First-principles data

According to DFT-PBEsol, AlCo<sub>2</sub>Nb [P4/mmm, No. 123] (remark: without LO-TO splitting) has a top optical phonon of 350 cm-1.

At the SevenNet-0 (machine-learned potential) level, NbTiSr<sub>2</sub>O<sub>6</sub> [P4/mmm, No. 123] (remark: without LO-TO splitting) shows a top optical phonon of 582 cm-1.

According to DFT-PBE, MoZrN<sub>2</sub> [P-3m1, No. 164] (remark: without LO-TO splitting) has a top optical phonon of 542 cm-1.

At the vdW-DF2 level, Ti<sub>2</sub>GeO<sub>6</sub> [C2, No. 5] (remark: without LO-TO splitting) shows a top optical phonon of 887 cm-1.

According to DFT (r2SCAN), AgNaTe [P4/nmm, No. 129] (remark: without LO-TO splitting) has a top optical phonon of 142 cm-1.

At the DFT-PBEsol level, LaTeCl [P4/nmm] (remark: without LO-TO splitting) shows a top optical phonon of 236 cm-1.

According to DFT-PBEsol, CuO [P42/mmc] (+1.5% shear strain between [110] and [001]) (remark: without LO-TO splitting) has a top optical phonon of 555 cm-1. Experimentally, unstrained CuO (monoclinic (tenorite), C2/c) has a highest zone-centre phonon of 625 cm⁻¹ (powder, 300 K, Raman spectroscopy).

At the DFT (r2SCAN) level, fluorite-type In<sub>2</sub>Pt (biaxially strained by -1% in the (001) plane) (remark: without LO-TO splitting) shows a top optical phonon of 142 cm-1.

According to PET-OMat-S (machine-learned potential), Co<sub>2</sub>OS [P-6m2, No. 187] (at a pressure of 2.5 GPa) (remark: without LO-TO splitting) has a top optical phonon of 358 cm-1.

At the PBE+D3(BJ) level, 1T-HfSe<sub>2</sub> [P-3m1, No. 164] (remark: without LO-TO splitting) shows a top optical phonon of 220 cm-1.

At the PET-OMat-S (machine-learned potential) level, WO3 [Pm-3m] (+1.5% biaxial strain in the (001) plane) (remark: without LO-TO splitting) shows a top optical phonon of 632 cm-1.

According to RPBE, PdAgLi<sub>2</sub> [Fm-3m, No. 225] (remark: without LO-TO splitting) has a top optical phonon of 413 cm-1.